Calculations on V2O5 [P2_1/c] with r2SCAN+rVV10 yield a computed bandgap energy of 1.40 eV. In experiments on V2O5 (orthorhombic layered (Pmmn)), the optical gap is 2.3 eV (single crystal, 300 K, transmission EELS).

Calculations on CrGeTe3 [Fdd2] with r2SCAN+rVV10 yield a modulus of elasticity in shear of 23 GPa and a Young's modulus E of 57 GPa.

With r2SCAN, we obtain for MgW2CN2 [R-3m] a magnetic moment of 0.00 μB/atom.

Calculations on Ni2SnO5 [P-1] with r2SCAN+U+rVV10 yield a density of 6.25 g/cm3, a formation energy ΔE_cp relative to the most competing phases of 84 meV per atom and a DOS at the Fermi level of 0.16 per eV per atom.

Calculations on the (210) face of Y3TiPd4Sb4 [P-43m] with r2SCAN yield an E_surf of 1.12 J/m^2.

With r2SCAN, we obtain for GeTcO4 [P2/c] a density of 6.48 g/cm3, a formation energy ΔE_cp relative to the most competing phases of 42 meV per atom and an E_coh of 5.28 eV atom⁻¹.

With r2SCAN+rVV10, we obtain for C6Bi11 [P-3m1] (without spin polarization) an enthalpy of formation of 0.08 eV atom⁻¹.

With r2SCAN+rVV10, we obtain for the (0001) face of MgB4O7 [P6_122] a valence band maximum below the vacuum level of 8.10 eV.